First-principles data

| Formula | Symmetry | Case | Method | Remark | Computed E<sub>g</sub> [eV] | experimental value |
|---|---|---|---|---|---|---|
| K3GaS3 | P21/c | on the lattice of K3GaSe3 | HSE06 | - | 3.40 | - |
| ordered Mg<sub>0.5</sub>Hg<sub>0.5</sub>Se | R3m, No. 160 | biaxially strained by +1.6% in the (0001) plane, cell otherwise fixed | PBE | doubtful: the gap is so narrow that the bands may be crossed or inverted | 0.13 | - |
| MgSnSiO5 | Amm2 | - | HSE06 | - | 4.15 | - |
| ordered Ga<sub>0.5</sub>Al<sub>1.5</sub>O<sub>3</sub> | R3, No. 146 | ε_[11-20] = +2%, uniaxial | HSE06@PBE | doubtful: the step to a band edge, which was taken from another method's bands, may not hold here | 6.47 | Ga0.5Al1.5O3 (alloy, R-3c): band gap = 7.88 eV (film, XPS energy-loss onset) |
| rutile TiO<sub>2</sub> | P4<sub>2</sub>/mnm, No. 136 | uniaxial ε_[001] = +1.5%, ε<sub>⊥</sub> = 0 | HSE06 | - | 3.36 | unstrained TiO2 (rutile, P42/mnm): band gap = 3.1 eV |
| spinel CdY<sub>2</sub>S<sub>4</sub> | - | biaxial ε<sub>∥</sub> = -1.5%, (001) plane | PBE0 | - | 2.82 | - |
| ordered In<sub>0.5</sub>Ga<sub>0.5</sub>As | P3m1, No. 156 | with the lattice vectors of InGaP<sub>2</sub> | HSE06 | - | 0.96 | In0.5Ga0.5As (alloy, F-43m): band gap = 0.72 eV (polycrystal, 300 K, direct, n = 5e16 to 2.5e18 cm-3, photoconductivity) |
| ordered Hf<sub>0.25</sub>Ti<sub>0.75</sub>O<sub>2</sub> | C222, No. 21 | - | optB88-vdW | - | 2.26 | - |
| SnGaMnCr<sub>3</sub> | P4mm, No. 99 | - | PBEsol | - | 0.00 | - |
| AlB<sub>3</sub>N<sub>2</sub>Sb<sub>2</sub> | P3m1, No. 156 | - | r²SCAN | - | 0.00 | - |
| Ruddlesden-Popper Sr2ZrO4 | I4/mmm | -2.4% uniaxial strain along [001] | HSE06@PBE | - | 4.98 | - |
| TaHfCaSrO<sub>6</sub> | I-4, No. 82 | - | PW91 | - | 0.00 | - |
| SnTi<sub>2</sub>SrS<sub>6</sub> | P4/mmm, No. 123 | - | r²SCAN | - | 0.00 | - |
| TiSnBa<sub>2</sub>O<sub>6</sub> | P4/mmm, No. 123 | input space group Pmmm, No. 47 | HSE06 | - | 3.16 | - |
| NbZrCN | P4/mmm, No. 123 | uniaxial ε_[001] = -1.5%, ε<sub>⊥</sub> = 0 | PBEsol | - | 0.00 | - |
| Ti2Mo2C3 | R3m | - | PBE | - | 0.00 | - |